Simulation summary

indium gallium aluminum oxide InGa2AlO6 (space group R3), Cd-for-In substitution, substituted fraction x = 1/4
functional: DFT-PBEsol
unit cell dimension a: 5.094 Å
lattice parameter c: 13.49 Å
average nearest-neighbor distance at the 6-coordinate dopant site: 2.249 Å
volumetric strain based on volume per atom: 0.321 %

Ga2PSb (space group R3m)
functional: DFT-r2SCAN
unit cell dimension a: 4.097 Å
lattice parameter c: 20.15 Å

Ru2CoNi (space group Pmmm), Fe substituting for Ru, 25% Fe
functional: DFT-PBEsol
unit cell dimension a: 2.538 Å
cell length b: 3.599 Å
lattice parameter c: 5.060 Å
average nearest-neighbor distance at the 12-coordinate dopant site: 2.532 Å
volumetric strain based on volume per atom: -2.639 %

yttrium scandium aluminum nitride YSc2AlN4 (space group Pmmm)
functional: DFT (LDA)
unit cell dimension a: 3.113 Å
cell length b: 4.559 Å
lattice parameter c: 6.248 Å
mass per unit volume: 4.903 g/cc
avg. NN distance r_NN: 2.157 Å
average distance from Al to its 6 nearest neighbors: 2.148 Å

strontium palladium arsenide SrPd2As2 (space group P2/m)
functional: DFT-r2SCAN
unit cell dimension a: 4.292 Å
cell length b: 4.294 Å
lattice parameter c: 5.494 Å

PtHfSSe3 (space group P3m1), P-for-Se substitution (site 1 of 3), substituted fraction x = 1/12
functional: PBE+D3(BJ)
unit cell dimension a: 3.685 Å
lattice parameter c: 10.98 Å
average nearest-neighbor distance at the 3-coordinate dopant site: 2.360 Å
volumetric strain based on volume per atom: -2.051 %

Nb-Au compound Nb3Au2 (space group I4/mmm)
functional: DFT-PBEsol
unit cell dimension a: 3.371 Å
lattice parameter c: 15.15 Å
mass per unit volume: 12.98 g/cc
avg. NN distance r_NN: 2.821 Å
shortest interatomic distance: 2.819 Å
observed: a = 3.38, c = 15.18 Å (diffraction)

calcite-type GaBO3 (space group R-3c), Mg-for-Ga substitution, substituted fraction x = 1/8
functional: DFT-PBEsol
unit cell dimension a: 4.602 Å
lattice parameter c: 14.26 Å
average nearest-neighbor distance at the 6-coordinate dopant site: 2.077 Å
volumetric strain based on volume per atom: 1.185 %

Ga3As2Sb (space group P3m1)
functional: DFT-PBEsol
unit cell dimension a: 4.115 Å
lattice parameter c: 10.08 Å
mass per unit volume: 5.401 g/cc
avg. NN distance r_NN: 2.479 Å
shortest interatomic distance: 2.444 Å

Rh-Co-Al compound RhCoAl2 (space group P4/mmm), Zn-for-Co substitution, Zn doping level: 12.5%
functional: DFT-PBE
unit cell dimension a: 2.963 Å
lattice parameter c: 5.822 Å
average nearest-neighbor distance at the 8-coordinate dopant site: 2.579 Å
volumetric strain based on volume per atom: 1.440 %

indium gallium aluminum arsenide In3Ga3Al2As8 (space group P3m1)
functional: DFT-PBE
unit cell dimension a: 4.167 Å
lattice parameter c: 27.53 Å

indium gallium nitride InGa5N6 (space group Pm), C-for-N substitution (site 6 of 6), C doping level: 8.33%
functional: DFT-PBE
unit cell dimension a: 5.697 Å
cell length b: 3.274 Å
lattice parameter c: 8.077 Å
average nearest-neighbor distance at the 4-coordinate dopant site: 1.999 Å
volumetric strain based on volume per atom: 0.883 %